Computed values

| crystal | space group | system | functional | result | expt. |
|---|---|---|---|---|---|
| Ag₂HgSSe₃Sn | Cm | Cd dopant on a Hg site (Cd_Hg), site fraction 1/4 | DFT-r2SCAN | unit-cell edge length a 8.368 angstrom; unit cell dimension b 8.482 angstrom; lattice constant c 7.410 angstrom; average distance from the impurity site to the 4 nearest atoms 2.653 angstrom; ΔV_atom/V_atom -0.180 % | - |
| Ag₄Cu | C2/m | - | DFT-r2SCAN | unit-cell edge length a 9.085 angstrom; unit cell dimension b 3.923 angstrom; lattice constant c 6.424 angstrom | - |
| LaRu2B2 | Fddd | - | DFT-r2SCAN | unit-cell edge length a 6.500 angstrom; unit cell dimension b 9.169 angstrom; lattice constant c 10.15 angstrom; theoretical density 7.966 g cm⁻³; avg. NN distance r_NN 2.269 angstrom; shortest interatomic distance d_min 2.098 angstrom | - |
| Nb3Au2 | I4/mmm | - | DFT-r2SCAN | unit-cell edge length a 3.401 angstrom; lattice constant c 15.29 angstrom; theoretical density 12.63 g cm⁻³; avg. NN distance r_NN 2.844 angstrom; shortest interatomic distance d_min 2.843 angstrom | a = 3.38, c = 15.18 Å (diffraction) |
| AsIn₇P₆ | Cm | Sb dopant on a P site (Sb_P) (site 6 of 6), 5.56% Sb substitution | DFT-HSE06 | unit-cell edge length a 18.36 angstrom; unit cell dimension b 4.216 angstrom; lattice constant c 10.32 angstrom; average distance from the impurity site to the 4 nearest atoms 2.759 angstrom; ΔV_atom/V_atom 1.450 % | - |
| FeGa3 | P42/mnm | Ru substituting for Fe, 1 in 8 | DFT-PBEsol | unit-cell edge length a 6.211 angstrom; lattice constant c 6.491 angstrom; average distance from the impurity site to the 9 nearest atoms 2.508 angstrom; ΔV_atom/V_atom 1.618 % | - |
| ordered Ga₀.₅Al₀.₅P₀.₅As₀.₅ | Pmm2 | Te dopant on an As site (Te_As), 25% Te substitution | DFT-r2SCAN | unit-cell edge length a 3.975 angstrom; unit cell dimension b 3.963 angstrom; lattice constant c 5.657 angstrom; average distance from the impurity site to the 4 nearest atoms 2.682 angstrom; ΔV_atom/V_atom 3.352 % | - |
| AgCu₄Ni₈Sn₃ | Pmmm | Co dopant on a Ni site (Co_Ni) (next to 2 Ag, 4 Cu, 4 Ni and 2 Sn), site fraction 1/16 | DFT-r2SCAN | unit-cell edge length a 3.842 angstrom; unit cell dimension b 6.926 angstrom; lattice constant c 7.663 angstrom; average distance from the impurity site to the 12 nearest atoms 2.616 angstrom; ΔV_atom/V_atom -0.119 % | - |
| FeGa₃Mg₂ | P6₃/mmc | - | DFT-r2SCAN | unit-cell edge length a 5.249 angstrom; lattice constant c 8.222 angstrom | - |
| double perovskite Ba₂CoO₆W | - | - | DFT-r2SCAN | unit-cell edge length a 8.089 angstrom; theoretical density 7.697 g cm⁻³; avg. NN distance r_NN 2.140 angstrom; Ba–neighbour distance averaged over the 12 closest atoms 2.861 angstrom | a = 8.103 Å (diffraction) |
| Ga₃In₃Se₄Te₂ | Cm | - | r2SCAN+D3(BJ) | unit-cell edge length a 17.29 angstrom; unit cell dimension b 3.979 angstrom; lattice constant c 12.42 angstrom; theoretical density 5.306 g cm⁻³; avg. NN distance r_NN 2.563 angstrom; β (conventional cell) 124.5 deg | - |
| MoSi₄TiW₂ | Pmm2 | - | DFT-r2SCAN | unit-cell edge length a 3.147 angstrom; unit cell dimension b 7.398 angstrom; lattice constant c 10.14 angstrom | - |
| BPt₃ | P6₃22 | - | DFT-r2SCAN | unit-cell edge length a 5.045 angstrom; lattice constant c 4.971 angstrom | - |
| BaLa₂S₄ | I4̄2d | - | DFT-r2SCAN | unit-cell edge length a 8.984 angstrom; lattice constant c 8.924 angstrom | - |
| Ge₃Se₂Te | P3m1 | I dopant on a Se site (I_Se) (site 1 of 2), site fraction 1/8 | r2SCAN+rVV10 | unit-cell edge length a 4.047 angstrom; lattice constant c 10.68 angstrom; average distance from the impurity site to the 3 nearest atoms 2.974 angstrom; ΔV_atom/V_atom 3.391 % | - |
| V4SiSb2 | C2/c | Ga substituting for Si, 1 in 4 | DFT-r2SCAN | unit-cell edge length a 10.91 angstrom; unit cell dimension b 9.856 angstrom; lattice constant c 4.670 angstrom; average distance from the impurity site to the 10 nearest atoms 2.487 angstrom; ΔV_atom/V_atom 0.467 % | - |
| tantalum tetratelluride | C2/c | Lu dopant on a Ta site (Lu_Ta), site fraction 1/6 | DFT-r2SCAN | unit-cell edge length a 9.372 angstrom; unit cell dimension b 9.390 angstrom; lattice constant c 7.038 angstrom; average distance from the impurity site to the 8 nearest atoms 3.028 angstrom; ΔV_atom/V_atom 2.012 % | - |
| Hf₃In₂PdPt₂Zn | - | (010) film, approximately 13 Å in thickness, {10-10}-oriented with respect to the parent hexagonal axes | DFT-PBEsol | unit-cell edge length a 3.404 angstrom; unit cell dimension b 7.400 angstrom; avg. NN distance r_NN 2.661 angstrom; thickness between the outermost atoms 10.86 angstrom | - |
| GaAlNP | Pmn21 | Mn substituting for Al, 25% Mn | DFT-r2SCAN | unit-cell edge length a 3.401 angstrom; unit cell dimension b 6.308 angstrom; lattice constant c 5.619 angstrom; avg. dopant–NN distance 1.985 angstrom; ΔV_atom/V_atom -1.111 % | - |
| Na₂O₄Pd₃ | Immm | Fe dopant on a Pd site (Fe_Pd) (site 2 of 2), site fraction 1/12 | DFT-PBEsol | unit-cell edge length a 3.040 angstrom; unit cell dimension b 5.430 angstrom; lattice constant c 13.19 angstrom; average distance from the impurity site to the 4 nearest atoms 1.987 angstrom; ΔV_atom/V_atom -0.296 % | - |
| HfCr2Al5 | C2/m | Y substituting for Hf, 1 in 4 | DFT-r2SCAN | unit-cell edge length a 5.703 angstrom; unit cell dimension b 5.704 angstrom; lattice constant c 8.444 angstrom; average distance from the impurity site to the 12 nearest atoms 2.958 angstrom; ΔV_atom/V_atom 7.216 % | - |
| NaHF2 | R-3m | Cd substituting for Na, 1 in 8 | DFT-r2SCAN | unit-cell edge length a 3.473 angstrom; lattice constant c 13.79 angstrom; average distance from the impurity site to the 6 nearest atoms 2.514 angstrom; ΔV_atom/V_atom 4.872 % | - |
| P₂Pt₂SrY | P3̄m1 | Se dopant on a P site (Se_P), site fraction 1/8 | DFT-r2SCAN | unit-cell edge length a 4.152 angstrom; lattice constant c 8.306 angstrom; average distance from the impurity site to the 3 nearest atoms 2.544 angstrom; ΔV_atom/V_atom 0.857 % | - |
| lithium orthoniobate | I4̄3m | Sn dopant on a Nb site (Sn_Nb), site fraction 1/4 | DFT-r2SCAN | unit-cell edge length a 8.420 angstrom; average distance from the impurity site to the 3 nearest atoms 2.018 angstrom; ΔV_atom/V_atom 1.229 % | - |